DFT results

rhombohedral W3MgN6 (space group R3m) was studied in hybrid DFT (HSE06), where its calculated smallest direct band-gap energy Eg,dir equals 2.28 eV.
monoclinic Hg2Ag2GeO5 (space group C2) was studied in r²SCAN+rVV10, where its calculated smallest direct band-gap energy Eg,dir equals 0.27 eV.
Within r²SCAN+U+rVV10, orthorhombic SnCoF7 (space group Pnna) is found to have a calculated smallest direct band-gap energy Eg,dir of 2.16 eV.
Within hybrid DFT (HSE06), orthorhombic Re2LaKO6 (space group Cmmm) is found to have a calculated smallest direct band-gap energy Eg,dir of 2.64 eV, a crystal density of 8.60 g/cc and a ΔE vs. competing phases of 101 meV per atom.
monoclinic WRhLaO6 (space group P2_1/m) (no spin) was studied in DFT (r2SCAN), where its calculated smallest direct band-gap energy Eg,dir equals 1.83 eV.
Measurements on HfCuNaS3 (Pnma) find a band gap of 1.5 eV (powder, diffuse reflectance). Within hybrid DFT (HSE06), orthorhombic HfCuNaS3 (space group Cmcm) is found to have a calculated smallest direct band-gap energy Eg,dir of 1.61 eV and a bandgap calculated with spin–orbit coupling (SOC) of 1.57 eV.
AgCd2InS4 (space group Pmn21) was studied in hybrid DFT (HSE06), where its calculated smallest direct band-gap energy Eg,dir equals 1.89 eV.
cubic Al2MgSe4 (space group Fd-3m) was studied in hybrid DFT (HSE06), where its calculated smallest direct band-gap energy Eg,dir equals 2.66 eV and its bandgap calculated with spin–orbit coupling (SOC) equals 2.48 eV.
Mg2ZnO3 (space group R3m) was studied in r²SCANh, where its calculated smallest direct band-gap energy Eg,dir equals 3.51 eV, its crystal density equals 3.82 g/cc and its ΔE vs. competing phases equals 84 meV per atom.
orthorhombic GeV2S5 (space group C222) was studied in r²SCAN+rVV10, where its calculated smallest direct band-gap energy Eg,dir equals 0.33 eV.
tetragonal TaTiGaO6 (space group P4_2nm) was studied in r²SCANh, where its calculated smallest direct band-gap energy Eg,dir equals 3.26 eV, its bandgap calculated with spin–orbit coupling (SOC) equals 3.26 eV, its crystal density equals 6.87 g/cc and its ΔE vs. competing phases equals 24 meV per atom.
triclinic NbScNi2O6 (space group P-1) was studied in r²SCAN+U, where its calculated smallest direct band-gap energy Eg,dir equals 2.47 eV.